With DFT-PBEsol, we obtain for Ti3TaAl2N2 (space group P-6m2) a volume of 13.1 Å³/atom.

Calculations on HfIrNi (space group Cmcm) with OFR2 yield a volume of 15.4 Å³/atom.

With PET-MAD-S 1.6 (machine-learned potential), we obtain for Pt5NiPdSi2 (space group I-4m2) (+1% biaxial strain in the (001) plane) a volume of 16.0 Å³/atom.

With PET-OMat-S (machine-learned potential), we obtain for BaAgSi6 (space group P4/mmm) a volume of 19.9 Å³/atom.

With DFT-PBEsol, we obtain for PbSnSeTe (space group Pmm2) ((001)-plane biaxial strain: -1.2%) a volume of 29.4 Å³/atom.

With DFT-HSE06, we obtain for HgZn3S4 (space group Amm2) (Ima2 ordering) a volume of 21.4 Å³/atom.

Calculations on V5RuGe2 (space group P-4m2) (-1.6% [100] uniaxial strain) with MACE-MPA-0 (machine-learned potential) yield a volume of 13.2 Å³/atom.

With r2SCAN+D3(BJ), we obtain for GeS2 (germanium disulfide) (space group P42/nmc) (under 3 GPa pressure) a volume of 20.4 Å³/atom. In experiments on GeS2 (I-42d) at ambient pressure, the volume is 22.88 Å³/atom (diffraction).

Calculations on Lu4CuIn3 (space group P4/mmm) ((001)-plane biaxial strain: +1.6%) with DFT-r2SCAN yield a volume of 23.6 Å³/atom.

With DFT-PBEsol, we obtain for CrV3P4 (space group Pm) a volume of 12.6 Å³/atom.

Calculations on 3R beta-CuCNS ((10-10)-plane biaxial strain: -3%) with DFT-PBEsol yield a volume of 16.2 Å³/atom. As measured, unstrained CuCNS (Pbca) has a volume of 16.53 Å³/atom (diffraction).

Calculations on ScMnGe (space group Pnma) with DFT-PBEsol (remark: not the ground state) yield a volume of 15.8 Å³/atom.

With DFT-r2SCAN, we obtain for Mg4RhNi2Ag (space group R-3m) a volume of 14.9 Å³/atom.

Calculations on Hf3AlN (space group Cmcm) with DFT-PBEsol yield a volume of 16.4 Å³/atom.

With PET-MAD-S 1.6 (machine-learned potential), we obtain for HgPb3Se2Te2 (space group R3m) a volume of 30.8 Å³/atom.

With DFT-PBEsol, we obtain for spinel zirconium(IV) nitride a volume of 13.4 Å³/atom. When Zr3N4 (I-43d) is measured, the volume is 10.94 Å³/atom (diffraction).

Calculations on Sr2SnO4 (strontium orthostannate) (space group Cmce) with DFT-r2SCAN yield a volume of 14.9 Å³/atom.

Calculations on Ta6W5Ru (space group Immm) with DFT-PBEsol yield a volume of 16.3 Å³/atom.

Calculations on V3Cr3Ge2 (space group R32) with r2SCAN+rVV10 yield a volume of 12.3 Å³/atom.

Calculations on In5PAs4 (space group Imm2) ((100)-plane biaxial strain: +2.25%) with DFT-PBEsol yield a volume of 28.3 Å³/atom.

With SevenNet-0+D3(BJ) (machine-learned potential), we obtain for CdTl4P4Se (space group R3m) (+3.6% uniaxial strain along [1-100]) a volume of 28.4 Å³/atom.

Calculations on Pb5Se4Te (space group P-6m2) with PET-OMat-S (machine-learned potential) yield a volume of 38.3 Å³/atom.

With SevenNet-0 (machine-learned potential), we obtain for Ta2V (space group I4/mmm) a volume of 16.9 Å³/atom.

Calculations on Ba2ScBiO6 (space group P4/mmm) (P4/mmm order with 67% unlike pairs) with PET-MAD-S 1.6 (machine-learned potential) yield a volume of 14.8 Å³/atom.